Simulation summary

When monoclinic Au$_2$O$_3$Sc$_2$Se$_3$ (space group C2) (-0.5% uniaxial strain along [100]) is calculated with DFT (PBEsol), the average volume per atom is 17.6 Å^3/atom. We ran DFT (PBE) on cubic nickel monoaluminide (NiAl) (space group P2$_1$3) and found that its formation energy from the elements is -0.64 eV atom⁻¹. Experiment gives NiAl (Pm-3m) a formation enthalpy of -117.6 kJ/mol, or -0.60927 eV/atom (298 K, solid alloy from solid Ni and Al). We ran PW91 on cinnabar mercury telluride and found that its hole eff. mass (directional harmonic avg.) is 0.633 m₀. Measurements on HgTe (F-43m) find a hole mass of 0.5 m_e (density-of-states). We ran DFT-LDA on orthorhombic Cu$_3$Zn$_5$O$_8$ (copper zinc oxide) (space group Amm2) and found that its average volume per atom is 11.2 Å^3/atom. When orthorhombic ordered Hf$_{0.5}$Zr$_{0.5}$TaSi$_2$ (space group Pmm2) (+2% biaxial strain in the (001) plane) is calculated with DFT-LDA, the average volume per atom is 16.6 Å^3/atom. We ran DFT-LDA on CuAlI3Br (space group Cm) and found that its CBM effective mass is 0.61 m₀. We ran DFT (PBEsol) on monoclinic Li$_3$Ag$_5$O$_4$ (lithium silver oxide) (space group C2/m) and found that its formation energy from the elements is -0.70 eV atom⁻¹. When CuAg2Sn (space group Fm-3m) is calculated with DFT (PBE), the wavenumber of the lowest-lying optical phonon at the Brillouin zone centre (negative if imaginary) is 80.08 1/cm. We ran PET-OMAD-S (machine-learned potential) on rhombohedral B$_2$NP (space group R3m) (+0.75% biaxial strain in the (0001) plane) and found that its average volume per atom is 8.8 Å^3/atom. We ran WC on cubic hafnium(IV) nitride (Hf$_3$N$_4$) (space group Fd$\bar{3}$m) and found that its calculated minimum vertical band gap is 0.971 eV. Measurements on Hf3N4 (I-43d) find a band gap of 2.05 eV (soft X-ray absorption and emission spectroscopy). We ran DFT (PBE) on CsCl-type AuMg and found that its N(E) within ~0.2 eV of E$_F$ is 0.289 states/eV per atom and its average Fermi velocity is 13.37 10⁵ m/s. When Cs2Se3 (space group Cmc21) is calculated with DFT-LDA, the hole eff. mass (directional harmonic avg.) is 1.193 m₀. When cubic zirconium nitride is calculated with optB88-vdW (remark: without LO-TO splitting), the ω$_{max}$(Γ) is 483 1/cm. When Mg3Zn5O8 (space group P3m1) (+2% uniaxial strain along [1-100]) is calculated with SevenNet-0 (machine-learned potential), the strain energy per atom is 1.770 meV/atom and the uniaxial stress (+ tensile, − compressive) is 2.341 GPa. When trigonal Nb$_4$Se$_9$TeZr (space group P3m1) is calculated with PBE+D3(BJ), the average volume per atom is 21.6 Å^3/atom. When purple plague (AuAl$_2$) (space group Fm$\bar{3}$m) is calculated with PET-OMat-S (machine-learned potential), the shear modulus (VRH average) is 3.26 GPa, the VRH-averaged elastic modulus E is 9.64 GPa, the elastic constant C$_{11}$ is 80.29 GPa, the elastic constant C$_{12}$ is 78.36 GPa, the elastic constant C$_{44}$ is 6.88 GPa and the polycrystalline Poisson's ratio ν (Hill average) is 0.480.